First-principles data

We ran HSE06 on CaP2SrZn in Cmc21, No. 36 (-2% biaxial strain in the (001) plane) and found that its computed smallest direct gap is 1.874 eV, its energy relative to the unstrained cell is 7.215 meV/atom and its mean in-plane stress, positive in tension is -2.446 GPa.
When Al2LaO6Sc in P-3m1, No. 164 (+1.5% uniaxial strain along [11-20]) is calculated with HSE06, the computed smallest direct gap is 5.309 eV and the median energy of the optical transitions is 10.88 eV.
We ran HSE06 on B3Al5As3P5 in R3m and found that its computed smallest direct gap is 1.366 eV.
When Sr3SnTe4 in Pmm2 is calculated with HSE06, the computed smallest direct gap is 1.288 eV.
We ran rVV10 on C24H22N2O4 in P-1, No. 2 and found that its computed smallest direct gap is 1.840 eV.
When MgBe3Se4 in P-43m is calculated with evGW0@r2SCAN, the computed smallest direct gap is 4.240 eV.
We ran PBEsol on BiLaNa2S4 in P-1, No. 2 (-1% uniaxial strain along [001]) and found that its computed smallest direct gap is 2.644 eV.
We ran HSE06 on wurtzite-derived BeN2Si (+0.75% biaxial strain in the (001) plane) and found that its computed smallest direct gap is 6.708 eV, its hole mass (harmonic mean over directions) is 0.709 m_e, its energy relative to the unstrained cell is 1.672 meV/atom and its mean in-plane stress, positive in tension is 4.471 GPa.
When In2N7Sc5 in C2/m, No. 12 (C2/m order with 38% unlike pairs) is calculated with WC, the computed smallest direct gap is 1.156 eV.
We ran SG4 on Br2I6NbTa in C2, No. 5 (+0.75% uniaxial strain along [010]) and found that its computed smallest direct gap is 0.384 eV.
When BiNbO4 in P2/c, No. 13 is calculated with HSE06, the computed smallest direct gap is 3.336 eV. Measurements on BiNbO4 (P-1) find a band gap of 3.36 eV (powder, diffuse reflectance).
We ran HSE06 on CdPb4Te5 in I4/mmm, No. 139 (+2% biaxial strain in the (001) plane, other dimensions held) and found that its computed smallest direct gap is 1.367 eV, its energy relative to the unstrained cell is 8.218 meV/atom and its mean in-plane stress, positive in tension is 1.903 GPa.